## LiBSe2 in I-42d, at a pressure of 3 GPa
r2SCAN results
volumetric strain: -4.570 %

## NbZrW in Imma
PBEsol results
ΔE_f: 0.31 eV/atom

## Ti4Ru in R-3m
HISS results
electronic density of states near the Fermi level (within about 0.4 eV): 0.456 states/eV per atom
VRH shear modulus G: 93.69 GPa
aggregate Young's modulus Y (VRH): 237.1 GPa
C11: 288.0 GPa
C12: 105.8 GPa
C13: 90.19 GPa

## Ba2AgN in R3m
TPSS results
remark: doubtful: it includes the strain energy of another functional's geometry
ΔE_f: -0.32 eV/atom

## PtPd2 in Cmcm, uniaxial [001] strain of -4.5%, laterally clamped
PBEsol results
lowest zone-centre optic mode frequency (negative when imaginary): 109.1 cm-1

## Ir2Ru in Immm
BEEF-vdW results
electronic density of states near the Fermi level (within about 0.2 eV): 0.931 states/eV per atom
mean carrier speed at the Fermi energy: 5.593 10⁵ m/s

## TiRuPdPt in Pmmm
MACE-MPA-0 (machine-learned potential) results
volume: 14.9 Å^3/atom

## InBiTe2 in R-3m
PBEsol results
remark: without LO-TO splitting
highest-frequency Γ mode without LO–TO splitting: 104 cm-1

## SiC in P3m1, +3% biaxial strain in the (11-20) plane, other dimensions held
GFN1-xTB (tight binding) results
remark: without LO-TO splitting
highest-frequency Γ mode without LO–TO splitting: 695 cm-1
lab value: unstrained SiC (3-layer polytype, F-43m): highest zone-centre phonon 795 cm⁻¹ (Raman)

## KNa2Au3Sb2 in R-3m
SG4 results
volume: 25.5 Å^3/atom

## PtPbBiO6 in P312, (0001)-plane biaxial strain: -1.2%
SevenNet-0 (machine-learned potential) results
volume: 15.1 Å^3/atom

## MgVO3 in Cmcm, -2% uniaxial strain along [001]
PET-OMat-S+D3(BJ) (machine-learned potential) results
strain energy E_s: 3.547 meV/atom
uniaxial stress (tension positive): -3.996 GPa

## MgAuCuSn in F-43m, in the MgNiCuSn lattice
PET-OMat-S (machine-learned potential) results
remark: without LO-TO splitting
highest-frequency Γ mode without LO–TO splitting: 279 cm-1

## BaCuSi in P-6m2
optB88-vdW results
volume: 25.2 Å^3/atom

## TaPt2 in Cmcm
r2SCAN results
volume: 16.1 Å^3/atom
lab value: volume 15.90 Å³/atom (diffraction)

## CsAuCuTe2 in Cmme
HSE06 results
remark: doubtful: it relaxed to a cell whose proportions differ from the given one's by over 8%
electronic density of states near the Fermi level (within about 0.2 eV): 0.262 states/eV per atom
VRH shear modulus G: 6.99 GPa
aggregate Young's modulus Y (VRH): 17.05 GPa
VRH Poisson's ratio: 0.221
aggregate compressional wave velocity V_P: 1.755 km s⁻¹
transverse elastic wave velocity in the polycrystal: 1.051 km s⁻¹

## Sn2GeSi5 in P3m1, (0001)-plane biaxial strain: -1.6%
HSE06 results
volume: 23.2 Å^3/atom

## CaGaSi in Pmmm
r²SCAN+SOC results
ΔE_f: -0.53 eV/atom

## HfZrTi2N4 in Cmmm
PBEsol results
lowest zone-centre optic mode frequency (negative when imaginary): 104.8 cm-1
electron-phonon interaction constant lambda: 0.849
electron mean free path λ (300 K): 3.514 nm

## Hf6N2O in P-31m, at a pressure of 7.5 GPa
HSE06 results
remark: without LO-TO splitting
highest-frequency Γ mode without LO–TO splitting: 558 cm-1

## CaO2 (calcium peroxide) in Pna21, (001)-plane biaxial strain: -2%
PBEsol results
remark: without LO-TO splitting
highest-frequency Γ mode without LO–TO splitting: 886 cm-1

## SrCd2Al3 in P6/mmm
PET-OMAD-S (machine-learned potential) results
bulk modulus: 54 GPa

## Ba2SrB2O6 in R-3m
PBEsol results
remark: doubtful
κ_L perpendicular to c at room temperature: 1.581 W/(m K)

## K2AuCuS2 in C2/m
r2SCAN results
ΔE_f: -0.87 eV/atom